Calculated properties

According to HSE06, Pb2AlTaO6 in R-3 has a theoretical electronic band gap of 3.5 eV.

At the LDA level, rhombohedral KNbO3 (shear strain of +2.25% between the [11-20] and [1-100] directions) shows an electron band mass of 0.39 m₀.

According to AM05, SrMnO3 in R-3c, No. 167 (remark: not the ground state) has a mean atomic volume of 11 Å³ per atom. Measurements on SrMnO3 (P63/mmc) find a volume of 11.64 Å³/atom (diffraction).

At the r²SCAN level, Y2Al3Si2 in C2/m, No. 12 shows a θ_D^el of 524.7 K.

According to LDA, SOI2 in P2_1/m, No. 11 has an electron band mass of 0.58 m₀.

According to MACE-MPA-0 (machine-learned potential), B5PBi2Sb2 in I-4m2, No. 119 has a formation enthalpy of 0.5 eV/atom.

At the r²SCAN level, PdAuIn in I4mm (-0.75% uniaxial strain along [001]) shows a density of states within about 0.2 eV of the Fermi energy of 0.338 states/eV per atom, an average v_F of 11.04 10⁵ m/s, a strain energy E_s of 0.190 meV atom⁻¹ and a uniaxial stress (tension positive) of -0.559 GPa.

According to r2SCAN+rVV10, Ni2AgCuIn2 in P-6m2 has a mean atomic volume of 15 Å³ per atom.

At the HSE06 level, UNi2P2 in I4/mmm, No. 139 ([110] axis strained uniaxially by +1.5%) shows a net magnetization of 0.5 μB per atom.

According to TASK, Hf4ZrSnN8 in Amm2, No. 38 ([010] axis strained uniaxially by +2.4%) has a theoretical smallest valence-to-conduction band gap at the same k-point of 1.265 eV.

At the HISS level, LaGa2 in P6/mmm, No. 191 ([1-100] axis strained uniaxially by +2%) shows a min. optical phonon freq. at Γ (imag. as negative) of 70.86 1/cm.

At the r²SCAN level, Cu12InSn2 in I4/m, No. 87 shows a density of states within about 0.4 eV of the Fermi energy of 0.251 states/eV per atom.